optB88-vdW predicts that ZrInCuSe₃ (P2₁/m) (remark: doubtful: the gap is so narrow that the bands may be inverted) has an electron effective mass m* of 0.74 m_0.

rev-vdW-DF2 gives body-centered tetragonal indium (+3% biaxial strain in the (100) plane, other dimensions held) a DOS within ~0.2 eV of E_F of 0.475 states/eV per atom, a Fermi-surface average of v_F of 14.05 10⁵ m/s, an intraband plasma frequency ω_p (isotropic average) of 9.629 eV, a direction-averaged ρλ of 7.844 10⁻¹⁶ Ω m² and an average in-plane stress (tensile positive) of 2.097 GPa. Experimentally, unstrained In (I4/mmm) has a plasma energy of 10.9 eV (unrestricted Drude plus two-Lorentz fit).

PBEsol+D3 predicts that Hg₂Cd₂Se₃Te (R3m) has a cell volume per atom of 28.6 Å3/atom.

WC gives Ga₂ZnMgSr (I4̄m2) (at 3 GPa) a cell volume per atom of 20.5 Å3/atom.

LDA predicts that InZr₄AgC₂ (P6̄m2) has an E_f of -0.64 eV per atom.

PBEsol predicts that SnGe₅S₂Te₄ (Cm) has an E_f of -0.17 eV per atom.

r2SCAN gives TaAsO (P2₁/c) a cell volume per atom of 15.5 Å3/atom.

PBEsol predicts that PtFeMn (Imm2) (remark: not the ground state) has an E_f of 0.00 eV per atom.

r2SCAN predicts that Sc3Al2AgSe8 (R3m) has a theoretical E_gap of 0.73 eV.

PBEsol gives W₃V₂ (R3̄m) (remark: without LO-TO splitting) a highest optical phonon frequency at Γ of 286 cm⁻¹.

HSE06 gives Sn₃NiSr (Fmm2) a theoretical E_gap of 0.00 eV. When Sn3NiSr (I4mm) is measured, the band gap is 0 eV (a metal, no gap).

r2SCAN gives Nb₆AgNaO₁₆ (C2) an average distance from Ag to its 6 nearest neighbors of 2.429 Å and an average distance from Na to its 6 nearest neighbors of 2.394 Å.

PET-MAD-S 1.6 (machine-learned potential) predicts that Zn₆Se₂TeS₃ (P1) has a cell volume per atom of 22.0 Å3/atom.

PBEsol predicts that Li₅PS (P4/mmm) (+0.8% uniaxial strain along [001]) has a minimum optical phonon frequency ω_min at the Γ point (imaginary modes negative) of 168.4 cm⁻¹, a mean high-frequency relative permittivity of 5.821, a zero-frequency electronic refractive index (directional average) of 2.413 and a n_e − n_o of -0.007.

MS1 gives SrBaCsFrF₆ (F4̄3m) an E_f of -3.39 eV per atom.

PET-OMAD-S (machine-learned potential) gives Al₃Ga₃InAs₇ (R3m) an E_f of -0.33 eV per atom.